First-principles data

Crystal & Symmetry & Case & Method & Remark & Result & measured \\
\hline
Li₂AlIrO₄ & P2/m & (100)-plane biaxial strain: +2% & r2SCAN & - & strain energy 9.205 meV atom⁻¹; mean in-plane stress (negative in compression) 8.075 GPa & - \\
TiCuGe & P4/nmm & - & r2SCAN & - & formation energy from the elements -0.48 eV/atom & - \\
Ge₃SeTe₂ & Immm & - & PBEsol & - & formation energy from the elements -0.12 eV/atom & - \\
SrCaCdTeO₆ & Cm & - & HSE06 & - & formation energy from the elements -1.97 eV/atom & - \\
sodium zinc arsenate & I-4 & -2% strain applied along the [100] axis & HSE06 & - & calculated E_g^dir 5.243 eV & - \\
ReAlSn & I4mm & - & WC & doubtful: the gap is so narrow that the bands may be inverted & m_e* 0.39 mₑ & - \\
cubic zinc dioxide & - & (110)-plane biaxial strain: -0.5% & DD-r2SCANH & doubtful: the k-points may have missed a band edge, or a crossing of bands & calculated E_gap 5.79 eV & ZnO2 (Pa-3): band gap 4.6 eV (nanostructure, optical absorption) \\
AlPSiS & P3m1 & - & r2SCAN+D3(BJ) & - & cell volume per atom 21.2 Å3/atom & - \\
ScGaAlN3 & Imm2 & -0.75% uniaxial strain along [010] & HSE06 & - & calculated E_gap 2.96 eV & - \\
strontium tellurate & P2/c & - & HSE06 & - & calculated E_gap 3.58 eV & - \\
B2 RhIn & - & - & r2SCAN & - & cell volume per atom 16.4 Å3/atom & volume 16.32 Å³/atom (diffraction) \\
V₄W & R-3m & at a pressure of 12 GPa & rev-vdW-DF2 & - & calculated E_gap 0.00 eV & - \\
Rh₅CuAl₄ & P4/mmm & - & PBEsol & - & B_0 212 GPa & - \\
Cd₂HfO₄ & C2/m & - & r2SCAN+rVV10 & - & formation energy from the elements -2.30 eV/atom & - \\
KAg₂YCl₆ & R-3 & - & optB86b-vdW & - & calculated E_g^dir 3.146 eV & - \\
KRb₃Pd₂O₄ & Cm & - & r2SCAN & - & formation energy from the elements -1.13 eV/atom & - \\